Simulation summary

Q: What does HSE12 give for Pd3Zn in Pm-3m?
A: The lowest zone-center optical phonon frequency (negative if imaginary) is 131.1 cm^-1.

Task: estimate the r2SCAN+D3(BJ) result for scheelite-type scandium orthovanadate (-1.5% biaxial strain in the (001) plane) (remark: without LO-TO splitting).
Answer: highest Γ-point phonon frequency 861 cm^-1
Experiment gives unstrained ScVO4 (I41/a) a highest zone-centre phonon of 826.1 cm⁻¹ (powder, Raman).

Q: What does HSE06+D3(BJ) give for Zr3S5Se in Cm?
A: The calculated minimum vertical band gap is 1.343 eV.

Q: What does HSE06 hybrid DFT give for HfTiHg in P4/nmm?
A: The electronic DOS in a window of about ±0.2 eV centered on the Fermi energy is 0.648 states/eV per atom.

Q: What does PET-OMAD-S+D3(BJ) (machine-learned potential) give for KLi2P in R-3m?
A: The lowest zone-center optical phonon frequency (negative if imaginary) is 94.93 cm^-1.

Task: estimate the r2SCAN meta-GGA result for rhombohedral lanthanum orthoferrite.
Answer: V/N 12.2 Å^3/atom
Experiment gives LaFeO3 (Pnma) a volume of 12.10 Å³/atom (50 K, diffraction).

Task: estimate the GGA-PBEsol result for TaZrCrRu in P4mm.
Answer: net magnetization 0.12 Bohr magnetons per atom

Q: What does PET-MAD-S 1.6 (machine-learned potential) give for CuNb2Sb3 in P-4m2 (-1.5% uniaxial strain along [001])?
A: The V/N is 19.8 Å^3/atom.

Q: What does r2SCAN meta-GGA give for CsBiO2 in C2/c?
A: The formation enthalpy is -1.46 eV/atom.

Task: estimate the r2SCAN meta-GGA result for Tl2HSI in P4mm.
Answer: formation enthalpy -0.52 eV/atom

Task: estimate the GGA-PBEsol result for Rb2LiMoF6 in Fm-3m.
Answer: formation enthalpy -2.65 eV/atom

Task: estimate the GFN1-xTB (tight binding) result for Be3ZnSeTe3 in Pm (+2% biaxial strain in the (100) plane, other dimensions held) (remark: without LO-TO splitting).
Answer: highest Γ-point phonon frequency 636 cm^-1

Task: estimate the r2SCAN meta-GGA result for KAgTiF6 in P312.
Answer: calculated energy band gap 2.94 eV

Q: What does r2SCAN meta-GGA give for La3CuSnSe7 in P63 (-2.4% biaxial strain in the (0001) plane) (remark: without LO-TO splitting)?
A: The highest Γ-point phonon frequency is 248 cm^-1.

Task: estimate the r2SCAN meta-GGA result for InGa3P3Sb in P3m1 (-1.6% biaxial strain in the (11-20) plane).
Answer: lowest zone-center optical phonon frequency (negative if imaginary) 42.94 cm^-1

Task: estimate the GGA-PBEsol result for MoPt2-type VPt2 in Immm.
Answer: V/N 14.2 Å^3/atom
When VPt2 (Immm) is measured, the volume is 14.39 Å³/atom (diffraction).

Q: What does GGA-PBEsol give for YNi2Ga2C in P4/mmm?
A: The lowest zone-center optical phonon frequency (negative if imaginary) is 29.68 cm^-1.

Q: What does LAK give for TiNi2In in Fm-3m?
A: The V/N is 14.7 Å^3/atom.

Task: estimate the GGA-PBEsol result for Ta2V4CN2 in C2.
Answer: bulk elastic modulus 281 GPa

Task: estimate the HSE06 hybrid DFT result for BaAg2SnS4 in I222 (-3.6% uniaxial strain along [010], other dimensions held).
Answer: lowest zone-center optical phonon frequency (negative if imaginary) 28.37 cm^-1

Q: What does MS-PBEl give for C49 zirconium disilicide (at 9 GPa)?
A: The calculated energy band gap is 0.00 eV.
In experiments on ZrSi2 (Cmcm) at ambient pressure, the band gap is 0 eV (metallic, no gap).

Q: What does optB86b-vdW give for WCoAl5 in P4/mmm?
A: The calculated energy band gap is 0.00 eV.

Q: What does TM give for WRh5 in P-62m?
A: The electronic DOS in a window of about ±0.2 eV centered on the Fermi energy is 1.095 states/eV per atom.

Q: What does SOGGA give for rutile stannic oxide in P42/mnm (+1.5% shear strain between [001] and [110])?
A: The calculated energy band gap is 0.92 eV.
As measured, SnO2 (P42/mnm) has a band gap of 3.5 eV (n-type electrode).